Calculated properties

According to r²SCAN, ZrIn3 (space group I4/mmm) has a volume of 22.3 Å³/atom.

At the r²SCAN+U level, AlMoO(PO4)2 (space group P4/ncc) shows a volume of 13.0 Å³/atom. Experiment gives it a volume of 12.96 Å³/atom (diffraction).

According to GGA-PBE, Co5Gd (space group P6/mmm) has a volume of 13.9 Å³/atom. Experiment gives it a volume of 14.12 Å³/atom (diffraction).

According to optB86b-vdW, BrF3Pb2 (space group Pmn2_1) has a volume of 19.7 Å³/atom.